Ag2 Cu1 Mg1, (110) slab, roughly 11 Å in thickness, outermost Ag sites occupied by Cd; hybrid DFT (HSE06); density of states within about 0.2 eV of the Fermi energy: 0.305 states/eV per atom
O1 Sn2 Zr6 (P4/mnc); DFT (r2SCAN); length of lattice vector a: 6.133 Å; c-axis lattice parameter: 9.603 Å
As1 Ni5 V1 (P4/mmm); DFT (r2SCAN); mean atomic volume: 12.0 A^3/atom
Au3 V1 (P63/mmc), (0001)-oriented surface, 9.2 Å slab; MS-PBEl (remark: not the ground state; doubtful: it includes the strain energy of another functional's geometry); surface energy γ: 0.91 J/m²
silver fluoride (AgF) (P63/mmc), (10-10)-oriented surface, 7.9 Å slab; DFT (PBEsol); density of states within about 0.2 eV of the Fermi energy: 0.194 states/eV per atom
KAlS2 (C2/c); DFT (r2SCAN); effective mass of electrons: 0.35 m_0
Zr6N2O (Pnnm); DFT (r2SCAN); ΔH_f: -1.56 eV/atom
Al6 Co1 Ni3 Ru2 (P3m1), neutral missing Ni atom (site 1 of 3), 36 atoms/cell; vdW-DF2; density of states within about 0.4 eV of the Fermi energy: 0.434 states/eV per atom
Al1 Au1 Ti1 (P-6m2), (11-20)-oriented surface, 10.9 Å slab; DFT (PBEsol); work function Φ: 4.59 eV
Ag1 Ga2 Se4 (P-42m), neutral missing Ga atom, 28 atoms/cell; hybrid DFT (HSE06); density of states within about 0.4 eV of the Fermi energy: 0.285 states/eV per atom
Ge2 Pb1 Sr2 (Cmmm), (100)-oriented surface, 8.1 Å slab; r2SCAN+rVV10; calculated energy gap: 0.00 eV
Ag1 Fe2 S3 (Cmce), Cd-for-Ag substitution, 1 of 4 replaced; r2SCAN+rVV10; density of states within about 0.4 eV of the Fermi energy: 0.678 states/eV per atom
zircon-type ytterbium orthovanadate; hybrid DFT (HSE06) (remark: doubtful: the run may have ended in a false, metastable or unconverged electronic or spin state); calculated energy gap: 0.00 eV; vs experiment: band gap 3.79 eV (optical absorption)
HfNb5Mn4Ru2 (I4mm), close pair; HSEsol (remark: doubtful: it includes the strain energy of another functional's geometry); pair interaction energy E_int (negative values indicate attraction): -0.238 eV
Cd2Zn5Te7 (R3m), Hg substituting for Cd (site 1 of 2), 1 in 6; hybrid DFT (HSE06); calculated widest gap in the density of states around E_F: 1.670 eV; calculated E_gap (HOMO-LUMO): 1.670 eV
Co1 In2 (Fddd); HSEsol; calculated energy gap: 0.00 eV